We ran PET-OMat-S (machine-learned potential) on SrMnIn2 (P4/nmm) (remark: doubtful: it relaxed to a cell whose proportions differ from the given one's by over 8%) and found that its formation energy is 0.01 eV/atom.
We ran PET-OMat-S (machine-learned potential) on CuInBi (I4mm) (remark: doubtful: it includes the strain energy of another functional's geometry) and found that its formation energy is 0.17 eV/atom.
When Sn3Si3C4Ge2 (P3m1) is calculated with PET-MAD-S 1.6 (machine-learned potential) (remark: doubtful: it includes the strain energy of another functional's geometry), the formation energy is 0.51 eV/atom.
We ran PBE+D4 on Li6MgCl8 (Fm-3m) (remark: doubtful: it includes the strain energy of another functional's geometry) and found that its formation energy is -1.96 eV/atom.
We ran LAK on La2Sc2InGa2N7 (Imm2) (remark: doubtful: it includes the strain energy of another functional's geometry) and found that its formation energy is -0.88 eV/atom.
We ran DFT-PBEsol on LuI2 (Fm-3m) and found that its formation energy is -1.03 eV/atom.
When LaSc3N4 (Cmmm) (Imma chemical order, 42% hetero-pairs) is calculated with DFT-PBE, the formation energy is -1.55 eV/atom.
When Zn2ZrTiO6 (R3) is calculated with DFT-PBEsol, the formation energy is -2.50 eV/atom.
We ran optB86b-vdW on Pt2S2SeTe (P3m1) (remark: doubtful: it includes the strain energy of another functional's geometry) and found that its formation energy is 0.01 eV/atom.
When H-phase Ti2SC is calculated with DFT (LDA) (remark: doubtful: it includes the strain energy of another functional's geometry), the formation energy is -1.54 eV/atom.
When WMoSe3Te (P3m1) is calculated with PBE+D3(BJ), the formation energy is -0.50 eV/atom.
When ordered Cd0.75Zn0.25Se (P21) is calculated with PET-OMAD-S+D3(BJ) (machine-learned potential), the formation energy is -0.51 eV/atom.
When Li2NbBiO6 (R-3) is calculated with revPBE, the formation energy is -1.69 eV/atom.
We ran DFT-PBEsol on ZrWGeSi3 (Amm2) and found that its formation energy is -0.36 eV/atom.
When B2 CoGa (Pm-3m) is calculated with PET-OMat-S (machine-learned potential), the formation energy is -0.27 eV/atom. Experiment gives CoGa (Pm-3m) a formation enthalpy of -71 kJ/mol (B2).
When Au5CuSn2 (Pmm2) is calculated with DFT-r2SCAN (remark: doubtful: it includes the strain energy of another functional's geometry), the formation energy is 0.00 eV/atom.
We ran DFT-PBE on DyNi12B6 (R-3m) and found that its formation energy is -0.39 eV/atom.
We ran SevenNet-l3i5 (machine-learned potential) on Ca2ZrPbO6 (P4/mmm) and found that its formation energy is -2.27 eV/atom.
When KMoAl2F6 (Fm-3m) is calculated with DFT (LDA) (remark: doubtful: it includes the strain energy of another functional's geometry), the formation energy is -2.04 eV/atom.
When CdPb3SeTe3 (P4/mmm) is calculated with DFT (LDA) (remark: doubtful: it includes the strain energy of another functional's geometry), the formation energy is -0.32 eV/atom.
When SrSi2 (P6/mmm) is calculated with PET-OMAD-S (machine-learned potential), the formation energy is -0.41 eV/atom. When SrSi2 (I41/amd) is measured, the formation enthalpy is -120.9 kJ/mol (298 K, Knudsen effusion mass spectrometry and weight loss).
We ran r2SCAN+D3(BJ) on MgSnN2 (P-4m2) (remark: doubtful: it includes the strain energy of another functional's geometry) and found that its formation energy is -0.52 eV/atom.
We ran SevenNet-0 (machine-learned potential) on BiAlO3 (Imma) and found that its formation energy is -2.10 eV/atom.
When CaPbHf2O6 (Pmm2) is calculated with SevenNet-l3i5 (machine-learned potential), the formation energy is -2.93 eV/atom.